Ga2Al3P4As in No. 44 was studied in RS-DDH, where its calculated band gap equals 2.19 eV. PdAlSb in No. 216 was studied in SevenNet-l3i5 (machine-learned potential), where its energy of formation equals -0.51 eV per atom. MoB2 in I41/amd was studied in LAK, where its density of states within about 0.2 eV of the Fermi level equals 0.420 states/eV per atom. Within MACE-MPA-0 (machine-learned potential), ordered MgS0.2Se0.8 in No. 139 is found to have an elastic constant C44 of 44.65 GPa, a Poisson's ratio (Hill average) of 0.222, a longitudinal speed of sound in a polycrystal of 5.580 km/s, a transverse speed of sound in a polycrystal of 3.335 km/s and an elastic Debye temperature of 403.2 K. LuInNb2O8 in Cm was studied in SevenNet-l3i5 (machine-learned potential), where its shear modulus (Hill average) equals 39.61 GPa, its Young's modulus (Hill average) equals 108.7 GPa, its Poisson's ratio (Hill average) equals 0.372, its longitudinal speed of sound in a polycrystal equals 5.909 km/s, its transverse speed of sound in a polycrystal equals 2.670 km/s and its elastic Debye temperature equals 363.2 K. Hf4RhIn in No. 123 was studied in PET-OMAD-S (machine-learned potential), where its elastic constant C44 equals 76.06 GPa, its Poisson's ratio (Hill average) equals 0.331, its longitudinal speed of sound in a polycrystal equals 3.664 km/s, its transverse speed of sound in a polycrystal equals 1.843 km/s and its elastic Debye temperature equals 226.8 K. ordered CoSi1.5Ge0.5 in No. 224 was studied in PBEsol, where its highest zone-centre vibration of the computed cell equals 360.4 cm⁻¹ and its energy of mixing from CoSi2 and CoGe2 in the Fm-3m structure equals 33.67 meV/atom. In2SnCl2Br2 in No. 12 was studied in rVV10, where its elastic Debye temperature equals 110.8 K. BaMgTl3 in No. 119 was studied in r²SCAN, where its volume equals 31.3 Å³ per atom. Within r²SCAN, B2 NiMn in No. 221 (uniaxially strained by +4.5% along [111]) is found to have a volume of 12.8 Å³ per atom. Measurements on unstrained NiMn (Pm-3m) find a volume of 13.23 Å³/atom (diffraction). Within DSH, In3GaP3As in No. 8 (+2.4% (001) biaxial strain) is found to have a calculated band gap of 0.92 eV. CsRbLi4Bi2 in No. 25 was studied in HSE06, where its volume equals 32.5 Å³ per atom. Within PET-MAD-S 1.6 (machine-learned potential), K2HfBrI5 in No. 107 is found to have a lowest optical phonon at the zone centre (negative if imaginary) of -37.50 cm⁻¹. BeO2 (beryllium peroxide) in No. 205 was studied in DD-r²SCANH, where its calculated smallest direct gap equals 8.106 eV. TaMo2Cu6Al3 in No. 65 was studied in PBEsol, where its density of states within about 0.4 eV of the Fermi level equals 0.374 states/eV per atom, its shear modulus (Hill average) equals 85.08 GPa, its Young's modulus (Hill average) equals 220.1 GPa, its highest zone-centre vibration of the computed cell equals 362.4 cm⁻¹, its energy of mixing from TaCu2Al and MoCu2Al in the P4/mmm structure equals -16.34 meV/atom and its Poisson's ratio (Hill average) equals 0.294. Within PET-OMat-S (machine-learned potential), Cr3N in No. 182 (-3% (0001) biaxial strain) is found to have a volume of 9.8 Å³ per atom. Within r²SCAN, Y3Sc2Ga2N7 in R-3m is found to have a hole mass (harmonic mean over directions) of 0.658 m_e. CrMn2Ga in No. 225 was studied in LDA (remark: doubtful), where its calculated band gap equals 0.00 eV. MgTa3B8 in No. 191 was studied in HSE06, where its density of states within about 0.4 eV of the Fermi level equals 0.206 states/eV per atom, its shear modulus (Hill average) equals 208.6 GPa, its Young's modulus (Hill average) equals 491.2 GPa, its elastic constant C11 equals 623.9 GPa, its elastic constant C12 equals 86.11 GPa and its elastic constant C13 equals 117.5 GPa. MgHf3C4 in No. 221 was studied in MACE-MPA-0 (machine-learned potential), where its lowest optical phonon at the zone centre (negative if imaginary) equals 124.2 cm⁻¹. Nb2C (diniobium carbide) in No. 58 was studied in optB88-vdW, where its calculated band gap equals 0.00 eV. As measured, NbC0.5 (alloy, orthorhombic) has a band gap of 0 eV (a metal, no gap). Within PBEsol, GaAl4Sb3As2 in R3m (remark: without LO-TO splitting) is found to have a top optical phonon of 357 cm⁻¹. Sn2PbSiO8 in C2/m was studied in PBEsol, where its energy of formation equals -1.75 eV per atom. Within SevenNet-l3i5 (machine-learned potential), Cs2OsO2F4 in No. 12 is found to have an elastic Debye temperature of 148.0 K. Within LDA, Hg3SbAs2P3 in No. 157 (remark: doubtful: it includes the strain energy of another functional's geometry) is found to have an energy of mixing from HgAsP and HgSbP in the P3m1 structure of 5.221 meV/atom. Within rSCAN, Mn2CuGe in No. 123 is found to have a net moment of 1.56 μB per atom. Zn4CdS3Te2 in No. 1 was studied in PBEsol, where its mean electron mass equals 0.12 electron masses. NbAgGa2 in No. 123 was studied in PBEsol (remark: doubtful), where its mean Fermi velocity equals 5.660 10⁵ m/s. SrPdCd4 in No. 216 was studied in SevenNet-0 (machine-learned potential) (remark: without LO-TO splitting), where its top optical phonon equals 192 cm⁻¹. Within PET-OMAD-S+D3(BJ) (machine-learned potential), Ag2Hg2P2Se7S in No. 1 is found to have a bulk modulus of 46 GPa. Rh2CuSi in No. 123 was studied in MACE-MPA-0 (machine-learned potential) (remark: without LO-TO splitting), where its top optical phonon equals 321 cm⁻¹. Ti4Al3 in No. 191 (+1.5% shear, axes [1-100] and [0001]) was studied in r²SCAN, where its lowest optical phonon at the zone centre (negative if imaginary) equals 167.6 cm⁻¹.